First-principles data

[HSEsol, Reuss's bound, as under hydrostatic pressure] eitelite Na₂Mg(CO₃)₂: K0 = 71 GPa; vs measured: bulk modulus 71.1 GPa (single crystal, synchrotron single-crystal XRD in a diamond-anvil cell to 13.7 GPa)